compound, space group, system, functional, remark, volume [Å³ per atom], measured
BaSrSn2N4, I-4, -0.5% uniaxial strain along [110], r2SCAN meta-GGA, -, 18, -
Cu2HgSnTeSe3, #8, -, PET-OMat-S (machine-learned potential), -, 27, -
Sn3Si6C, Imm2, +1% biaxial strain in the (001) plane, r2SCAN meta-GGA, -, 22, -
CdSe, #136, -, r2SCAN meta-GGA, -, 30, CdSe (P63mc): volume = 28.05 Å³/atom (diffraction)
antiperovskite Mg3NBi, -, -, r2SCAN+SOC, -, 17, -
Cu4Zn2Sn2Se7S, P1, -, GGA-PBEsol, -, 22, -
AuZn, Pmma, -, HSE12, doubtful, 16, AuZn (Pm-3m): volume = 15.58 Å³/atom (diffraction)
ordered InAs0.25Sb0.75, #25, "biaxial ε∥ = -2%, (001) plane", GGA-PBEsol, -, 32, -
ScAgSSe, Cm, -, r2SCAN meta-GGA, -, 21, -
LaCuAu2, #139, -, mBEEF, -, 21, -
Al7P2As3Sb2, #160, "biaxial ε∥ = +3%, (10-10) plane", HSE06 hybrid DFT, -, 25, -
ordered Cd0.5Hg0.5S, #160, under 1.5 GPa pressure, r2SCAN meta-GGA, -, 25, -
ordered RbGaSe0.5Te1.5, #5, -, r2SCAN meta-GGA, -, 36, -
K2PF5, #107, -, DFT-LDA, -, 15, -
SnTe, #194, -, r2SCAN-L, -, 33, SnTe (Fm-3m): volume = 31.45 Å³/atom (diffraction)
ZrWB4, Immm, -, GGA-PBEsol, -, 9, -
CaCuPtSi2, #119, "biaxial ε∥ = +1.2%, (001) plane", GGA-PBEsol, -, 17, -
BiTeS, #12, +3.6% [010] uniaxial strain, GGA-PBEsol, -, 31, -
Au2RuBr6, #148, -, rVV10, doubtful, 26, -
OsOI2, Immm, -, optB88-vdW, -, 26, -
Pb7SnS8, P4/mmm, -, GGA-PBEsol, -, 26, -
LaPdGa2Si, #44, -, GGA-PBEsol, -, 18, -
C5N4, R3c, at 1.5 GPa, PBEsol+D3(BJ), -, 12, -
ordered Al0.25Ga0.75P, #156, -, PET-MAD-S 1.6+D3(BJ) (machine-learned potential), -, 20, -